Simulation summary

At the r2SCAN meta-GGA level, a neutral Si interstitial (Si$_{i}$) in calcium aluminum silicide Ca$_{2}$Al$_{3}$Si$_{4}$ in No. 4 (calculated in a cell of 36 atoms) shows a DOS within ~0.4 eV of E$_{F}$ of 0.357 states/eV per atom.
According to DFT (PBEsol), a neutral Ru interstitial (Ru$_{i}$) in strontium calcium ruthenium germanide SrCaRu$_{2}$Ge$_{2}$ in No. 99 (calculated in a cell of 24 atoms) has a DOS within ~0.4 eV of E$_{F}$ of 0.540 states/eV per atom.
According to DFT-LDA, fcc Co has a DOS within ~0.4 eV of E$_{F}$ of 1.306 states/eV per atom, a spin polarisation near the Fermi level of -37.30 % and a maximum local spin moment of 1.565 Bohr magnetons. Experimentally, Co (cubic close-packed (fcc), nanocrystalline, Fm-3m) has an ordered moment of 1.8 μB (film, 21.6 nm, for Co, 300 K, SQUID magnetometry).
At the vdW-DF-C09 level, a neutral O interstitial (O$_{i}$) in strontium gallium germanide Sr$_{4}$Ga$_{3}$Ge in No. 25 (calculated in a cell of 32 atoms) shows a DOS within ~0.4 eV of E$_{F}$ of 0.590 states/eV per atom.
According to GAM, neutral Pd on the vanadium site (Pd$_{V}$) in intermetallic VPd$_{4}$Cu$_{3}$ in No. 51 (calculated in a cell of 32 atoms) has a DOS within ~0.4 eV of E$_{F}$ of 0.669 states/eV per atom, a spin polarisation near the Fermi level of 44.70 %, a net spin magnetisation per cell of 5.64 Bohr magnetons and a maximum local spin moment of 1.644 Bohr magnetons.
At the r2SCAN meta-GGA level, Ag substituting for Mo in MoP2 in Cmc21 (12.5% Ag) shows a DOS within ~0.4 eV of E$_{F}$ of 0.264 states/eV per atom.
At the DFT-LDA level, a W-for-vanadium substitution (W$_{V}$) in niobium vanadium carbide NbV$_{2}$C in No. 63 (site fraction 1/12) shows a DOS within ~0.4 eV of E$_{F}$ of 0.506 states/eV per atom.
According to DFT (PBEsol), a substitutional Cu atom (Cu$_{Ti}$) in α-Ti (site fraction 1/36) has a DOS within ~0.4 eV of E$_{F}$ of 1.260 states/eV per atom.
At the HSE06 hybrid DFT level, a Cd-for-Pd substitution (Cd$_{Pd}$) in intermetallic Hf$_{4}$PdGa in No. 124 (site fraction 1/4) shows a DOS within ~0.4 eV of E$_{F}$ of 0.800 states/eV per atom.
At the PBEsol+SOC level, FePt2 in I41/amd shows a DOS within ~0.4 eV of E$_{F}$ of 0.893 states/eV per atom, a maximum local spin moment of 2.952 Bohr magnetons and a maximum absolute site-resolved orbital moment m$_{orb}$ of 0.062 Bohr magnetons.
According to r2SCAN meta-GGA, a Mn-for-Mg substitution (Mn$_{Mg}$) (14-fold site) in intermetallic Mg$_{4}$Au$_{5}$Cu in No. 123 (dopant: Mn, 12.5%) has a DOS within ~0.4 eV of E$_{F}$ of 0.275 states/eV per atom, a spin polarisation near the Fermi level of -7.67 %, a net spin magnetisation per cell of 4.361 Bohr magnetons and a maximum local spin moment of 4.301 Bohr magnetons.
At the r2SCAN+SOC level, a Sb-for-P substitution (Sb$_{P}$) (6-fold site) in magnesium vanadium phosphide MgV$_{6}$P$_{4}$ in No. 187 (site fraction 1/12) shows a DOS within ~0.4 eV of E$_{F}$ of 0.770 states/eV per atom.
At the DFT-LDA level, neutral Zn on the Ag site (Zn$_{Ag}$) in intermetallic Zr$_{4}$AgZn in No. 123 (calculated in a cell of 24 atoms) shows a DOS within ~0.4 eV of E$_{F}$ of 0.885 states/eV per atom.
At the DFT (PBEsol) level, neutral Cu on the Zr site (Cu$_{Zr}$) (8-fold site) in intermetallic Zr$_{4}$RhCu$_{3}$ in No. 166 (calculated in a cell of 32 atoms) shows a DOS within ~0.4 eV of E$_{F}$ of 0.852 states/eV per atom.
At the r2SCAN+SOC level, the yttrium aluminum selenide Y$_{4}$AlSe$_{2}$ in No. 63 shows a DOS within ~0.4 eV of E$_{F}$ of 0.643 states/eV per atom.
At the DFT (PBEsol) level, a Pb-for-Ga substitution (Pb$_{Ga}$) (8-fold site) in intermetallic La$_{2}$YPt$_{4}$Ga$_{3}$ in No. 21 (site fraction 1/9) shows a DOS within ~0.4 eV of E$_{F}$ of 0.638 states/eV per atom.
At the DFT (PBEsol) level, Sb substituting for Ge (site 1 of 4) in Ge4Si5C3 in P3m1 (1 in 12) shows a DOS within ~0.4 eV of E$_{F}$ of 0.158 states/eV per atom.
According to DFT-LDA, an O-for-N substitution (O$_{N}$) (site 1 of 2) in Hf$_{8}$C$_{3}$As$_{2}$N$_{3}$ in No. 164 (dopant: O, 11.1%) has a DOS within ~0.4 eV of E$_{F}$ of 0.234 states/eV per atom.
According to DFT-LDA, a neutral vacant U site (Va$_{U}$) in U$_{2}$AsN$_{2}$ in No. 164 (calculated in a cell of 30 atoms) has a DOS within ~0.4 eV of E$_{F}$ of 1.687 states/eV per atom, a spin polarisation near the Fermi level of 31.87 %, a net spin magnetisation per cell of 7.729 Bohr magnetons and a maximum local spin moment of 0.827 Bohr magnetons.
According to AM05, a neutral B interstitial (B$_{i}$) in lithium barium tantalum oxide LiBa$_{3}$Ta$_{2}$O$_{9}$ in No. 164 (calculated in a cell of 30 atoms) has a DOS within ~0.4 eV of E$_{F}$ of 0.136 states/eV per atom.
At the DFT-LDA level, TiVMo6 in P4/mmm shows a DOS within ~0.4 eV of E$_{F}$ of 0.658 states/eV per atom.
At the DFT (PBEsol) level, Cu substituting for Mn in V2MoMn in P4/mmm (1 in 8) shows a DOS within ~0.4 eV of E$_{F}$ of 0.705 states/eV per atom.
At the DFT (PBEsol) level, the tantalum nickel silicide TaNi$_{9}$Si$_{2}$ in No. 123 shows a DOS within ~0.4 eV of E$_{F}$ of 0.462 states/eV per atom.
According to r2SCAN+rVV10, Pb substituting for In (site 1 of 2) in Sc12In3Sn in P4/mmm (1 in 6) (remark: doubtful: the average over energy may be far from the value at the Fermi level itself, and can even change the other way) has a DOS within ~0.4 eV of E$_{F}$ of 1.478 states/eV per atom.
At the r2SCAN+SOC level, TiTaAl2 in P4/mmm shows a DOS within ~0.4 eV of E$_{F}$ of 0.561 states/eV per atom.
According to r2SCAN+rVV10, Ti2PtCuAl2 in P-6m2 has a DOS within ~0.4 eV of E$_{F}$ of 0.767 states/eV per atom.
At the HSE06 hybrid DFT level, a Cr-for-Si substitution (Cr$_{Si}$) (9-fold site) in niobium silicide Nb$_{5}$Si$_{3}$ in No. 69 (site fraction 1/12) shows a DOS within ~0.4 eV of E$_{F}$ of 0.321 states/eV per atom.
According to HSE06 hybrid DFT, intermetallic RuNi$_{2}$Cu in No. 187 has a DOS within ~0.4 eV of E$_{F}$ of 0.629 states/eV per atom.
At the rev-vdW-DF2 level, a neutral vacant Ge site (Va$_{Ge}$) in lanthanum aluminum germanide LaAl$_{3}$Ge$_{2}$ in No. 194 (calculated in a cell of 48 atoms) shows a DOS within ~0.4 eV of E$_{F}$ of 0.415 states/eV per atom.
According to HSE06 hybrid DFT, Rh substituting for Ni in LaNiO2 in P4/mmm (1 in 8) has a DOS within ~0.4 eV of E$_{F}$ of 0.043 states/eV per atom, a spin polarisation near the Fermi level of 34.05 %, a net spin magnetisation per cell of 6.821 Bohr magnetons and a maximum local spin moment of 1.040 Bohr magnetons.
At the r2SCAN meta-GGA level, a Cl-for-F substitution (Cl$_{F}$) in rubidium niobium fluoride Rb$_{2}$NbF$_{6}$ in No. 164 (site fraction 1/18) shows a DOS within ~0.4 eV of E$_{F}$ of 0.821 states/eV per atom.
At the DFT (PBEsol) level, Au substituting for Cu in Nb2Ni9Cu in P4/mmm (1 in 4) shows a DOS within ~0.4 eV of E$_{F}$ of 0.631 states/eV per atom.